Calculated properties

- HP-Bi2O3: r²SCANh enthalpy of formation -1.20 eV atom⁻¹; vs experimental value: Bi2O3 (P21/c): formation enthalpy = -576 kJ/mol, or -1.194 eV/atom (298 K)
- Cu7Ge2 (space group P-62m): r2SCAN meta-GGA width of the spectral range with hyperbolic behavior 0.00 eV, chroma C* 3, L* colour parameter 85, a* -1, b* (yellowness/blueness) 3, plasma energy (minimum over polarisation directions) 6.12 eV
- AgHgAl2SbTe3 (space group Pmm2): HSE06 hybrid DFT theoretical energy gap 0.70 eV
- LiBeSb (space group P63mc): r2SCAN meta-GGA theoretical energy gap 1.12 eV
- BeWO4 (space group I-4), (100)-oriented surface: r²SCAN+rVV10 VBM depth below vacuum 8.80 eV
- LiLuSi (space group F-43m), temperature: 300: Boltzmann equation in PET-MAD, on a structure that the potential relaxed and DFT didn't relative coherence contribution to the lattice thermal conductivity at 300 K (BTE, machine-learned potential) 0.88 %, MLIP-BTE ratio of four-phonon to total scattering for heat-conducting modes at T = 300 K 14.3 %, thermal-conductivity-weighted median phonon mean free path at 300 K from the BTE with a machine-learning interatomic potential 117.1 nm, MLIP lattice thermal conductivity in the a direction at 300 K from the phonon BTE 9.41 W m⁻¹ K⁻¹, lattice thermal conductivity along the b axis at 300 K from the Boltzmann transport equation with a machine-learning potential 9.41 W m⁻¹ K⁻¹, c-axis κ_lat at 300 K from Boltzmann transport with a machine-learned force field 9.41 W m⁻¹ K⁻¹
- Mg2Ni9Zn2Ga6 (space group R-3m): r2SCAN meta-GGA V/N 13.3 Å³ per atom
- BaNdNbVO6 (space group P-421m): r2SCAN meta-GGA ωp,mid/ωp,max (principal values) 1, solar-weighted absorptance of a planar surface 73 %, T_vis (daylight, 200 nm thick film) 10 %, −Re(ε)/Im(ε) at a wavelength of 555 nm 0.00, reflectance (555 nm) 11 %, reflectance difference between polarizations at 555 nm 9 points
- AgAt (space group F-43m): Boltzmann transport with scattering in proportion to the density of states (r²SCAN's bands fitted to HSE06's, with spin-orbit coupling) Seebeck coefficient α at 300 K for 10²⁰ cm⁻³ hole doping with relaxation time τ ∝ 1/DOS 71 uV/K
- Ti7Cd3C4 (space group R-3m): r2SCAN meta-GGA shear modulus μ 74 GPa, Young's modulus 188 GPa
- Li2La2Pr4Ga (space group I4/mmm): DFT (PBEsol) (remark: 4f levels left out) theoretical energy gap 0.00 eV
- Cu2GeO3 (space group Cmc2_1): HSE06 hybrid DFT theoretical energy gap 2.48 eV
- AgCu2VSe4 (space group P-42m), temperature: 600, bands: hse06, carriers: holes, doping: 19: strained cells' levels (r²SCAN, without spin-orbit coupling) hole deformation potential 1.0 eV
- VF2 (space group Pnma): r²SCAN+U calculated density 3.85 g/cm³, energy relative to competing phases 28 meV/atom; vs experimental value: VF2 (tetragonal, P42/mnm): density = 3960 kg/m³
- Cu2SiTe2Se (space group Cmc2_1): HSE06 hybrid DFT theoretical min. direct gap 1.20 eV
- Zn2BeTe3 (space group Cmc21), (100) surface: r2SCAN meta-GGA E_surf 0.30 J m-2
- OF2 (space group Aea2), (101)-oriented surface: r²SCAN+rVV10 E_surf 0.09 J m-2
- chalcopyrite MgSnP2: r2SCAN meta-GGA theoretical min. direct gap 1.76 eV
- Sc2BiS (space group R-3m): r2SCAN meta-GGA shear modulus μ 48 GPa, Young's modulus 120 GPa
- Pt3TiO8 (space group P6_3mc), temperature: 300, grain: 50: Boltzmann equation in PET-MAD, on a structure that the potential relaxed and DFT didn't average lattice thermal conductivity at 300 K for a grain size of 50 nm (BTE, machine-learning potential) 7.03 W m⁻¹ K⁻¹
- Sb4Si3O12 (space group C2), (10-1)-oriented surface: r2SCAN meta-GGA (remark: may be polar) E_surf 0.77 J m-2
- alpha-TeO2: HSE06 hybrid DFT birefringence at 193 nm from the HSE06 band structure 0.311, real part of the complex refractive index at 193 nm from HSE06 bands 2.09
- LiGaO2 (space group Pna21): r²SCAN+U theoretical min. direct gap 3.97 eV; vs experimental value: band gap = 5.6 eV (powder, optical band gap)
- HfSn2S4 (space group Pnma), (101)-oriented surface: r²SCAN+rVV10 E_surf 0.34 J m-2